Calculated properties

| compound | symmetry | system | method | remark | result | measured |
|---|---|---|---|---|---|---|
| TaGeSi(0001) | P3212, no. 153 | thickness t = 11.1 Å | optB88-vdW | doubtful: it includes the strain energy of another functional's geometry | surface formation energy 2.08 J/m^2 | - |
| NbWSSe3 | P3m1 | Bi substituting for Se (site 2 of 3), 8.33% Bi | PBE+D3(BJ) | doubtful | density of states within about 0.4 eV of the Fermi energy 0.504 states/eV per atom | - |
| Sn2S3Se | Cm | sheet, 2 layers | HSE06@PBE | doubtful | conduction band minimum below the vacuum level 4.93 eV | - |
| ordered Al0.5Ga0.5P(11-20) | P3m1, no. 156 | thickness t = 7.8 Å | DFT-LDA | - | ionization energy 5.88 eV | - |
| HfSiTe4 | Cmc21 | - | r2SCANh | - | calculated band gap E_g 0.81 eV | - |
| 3R-MoSSe | - | two-dimensional (2D) nanosheet, 1L | HSEsol | doubtful | ionization energy 6.45 eV | - |
| Nb2VCN2(001) | I4/mmm, no. 139 | thickness t = 20.0 Å | DFT (PBEsol) | - | E_vac − E_F 3.29 eV | - |
| Nb4CNS2 | P-3m1, no. 164 | - | MACE-MPA-0 (machine-learned potential) | - | elastic stiffness constant C44 101.7 GPa | - |
| alpha-cristobalite SiO2 | P41212 | - | HSE06 hybrid DFT | - | calculated smallest valence-to-conduction band gap at the same k-point 7.360 eV | SiO2 (P42/mnm): optical gap = 8.75 eV (single crystal, 290 K, optical absorption threshold) |
| CoNi3Si8 | Cmmm, no. 65 | arsenic substituting for silicon (AsSi) (next to 2 Co, 2 Ni and 6 Si), 1 out of 16 | DFT (PBEsol) | - | energy of substitution 1.13 eV | - |
| Rh2Cu3Al5(010) | Cm, no. 8 | thickness t = 8.2 Å | r2SCAN meta-GGA | - | density of states within about 0.2 eV of the Fermi energy 0.358 states/eV per atom | - |
| Si5C3 | P-43m, no. 215 | neutral carbon self-interstitial (C_i), supercell size: 32 atoms | r2SCAN meta-GGA | - | calculated max. energy gap near E_F 0.466 eV; calculated highest occupied to lowest unoccupied eigenvalue gap 0.466 eV | - |
| MgO | P42/mnm, no. 136 | neutral hydrogen interstitial (H_i), supercell size: 32 atoms | DFT-LDA | - | largest host-atom relaxation distance 1.032 Å | - |
| B27 TiSi(100) | - | thickness t = 9.7 Å | DFT (PBEsol) | - | mean nearest-neighbour distance 2.445 Å; slab thickness between the outermost nuclei 8.091 Å; minimum nearest-neighbour distance 2.371 Å | - |
| 4H-ZnS | P63mc, no. 186 | copper substituting for zinc (CuZn) (site 2 of 2), biaxial ε_∥ = +1.6% on (0001), doping level 1/16 | DFT (PBEsol) | - | a 3.847 Å; c-axis length 12.24 Å; mean distance between the dopant and its 4 nearest neighbours 2.292 Å; relative change in volume per atom -0.307 % | - |
| ZnBi2Te4 | R-3m | - | HSE06 hybrid DFT | doubtful: the step to a band edge, which was taken from another method's bands, may not hold here | calculated smallest valence-to-conduction band gap at the same k-point 0.669 eV | - |
| graphite (C) | P63/mmc | sheet, 2 layers | DFT-LDA | without LO-TO splitting | highest optical phonon frequency at Γ 1611 cm-1 | - |
| rock-salt ZrN(001) | Fm-3m, no. 225 | thickness t = 11.4 Å | DFT (PBEsol) | - | surface formation energy 1.61 J/m^2 | - |
| In2AlSb3 | I-4m2 | (100) surface, 4.6 Å film | DFT (PBE) | - | ionization energy 4.86 eV | - |
| FeTi2S4(001) | C2/m, no. 12 | thickness t = 10.1 Å | DFT (PBE) | doubtful | E_vac − E_F 4.99 eV | - |
| PtNiGe2 | Pmc21 | (010) surface, 12.1 Å film | DFT (PBE) | - | mean nearest-neighbour distance 2.420 Å; slab thickness between the outermost nuclei 10.69 Å; minimum nearest-neighbour distance 2.393 Å | - |
| ordered Si0.75Ge0.25(010) | Imm2, no. 44 | H-terminated 12.9 Å slab | HSE06@PBE | - | calculated band gap E_g 1.19 eV | - |
| In2Ga2PAs3 | Cm | (010) surface, 8.2 Å film | DFT (PBEsol) | - | ionization energy 5.05 eV | - |
| Hf9Si9C16P2 | R3m, no. 160 | far configuration | DFT (PBEsol) | - | calculated max. energy gap near E_F 0.865 eV; calculated highest occupied to lowest unoccupied eigenvalue gap 0.000 eV | - |
| GaAl2As3(100) | I-4m2, no. 119 | thickness t = 4.0 Å | DFT (PBE) | doubtful: it includes the strain energy of another functional's geometry | surface formation energy 0.53 J/m^2 | - |
| chalcopyrite BeSnAs2 | I-42d | Si substituting for Sn, 1 in 8 | revPBE | - | energy of substitution 0.12 eV | - |
| VTeSe | P3m1, no. 156 | - | MACE-MPA-0 (machine-learned potential) | doubtful: it includes the strain energy of another functional's geometry | formation energy per atom -0.49 eV per atom | - |
| Ta2NbWAl12 | Pmmm | Zn substituting for Al (site 1 of 6), 1 in 24 | DFT (PBEsol) | - | energy of substitution -0.08 eV | - |
| Sc2GaN3 | Cmc21, no. 36 | - | DFT (PBEsol) | - | average distance between Sc and its 4 nearest neighbours 2.139 Å | - |
| zinc-blende TiC | F-43m | As substituting for C, 1 in 16 | DFT (PBEsol) | doubtful | total spin magnetic moment of the cell 0.468 μB; highest spin moment of any atom 0.021 μB | - |
| Ti2MnCo(110) | P4/mmm, no. 123 | thickness t = 8.4 Å | DFT (PBE) | - | surface formation energy 2.41 J/m^2 | - |
| AlCu(11-20) | P-6m2, no. 187 | thickness t = 9.8 Å | DFT (PBEsol) | - | E_vac − E_F 4.12 eV | - |